First-principles data

| Formula | Space group | Case | Method | V/N [Å³ per atom] | experiment |
|---|---|---|---|---|---|
| Zr2Ga3 | Cmcm | - | r2SCAN+rVV10 | 18.2 | Zr2Ga3 (Fdd2): volume = 17.85 Å³/atom (diffraction) |
| Mg3S2Se | Cm | - | PET-OMAD-S+D3(BJ) (machine-learned potential) | 23.0 | - |
| Ta11Cr | Cmmm | (001) in-plane biaxial strain of +1.6% | r²SCAN | 17.8 | - |
| NaFeO2 (sodium ferrite) | P2/c | - | SevenNet-0 (machine-learned potential) | 11.0 | NaFeO2 (Pna21): volume = 13.60 Å³/atom (diffraction) |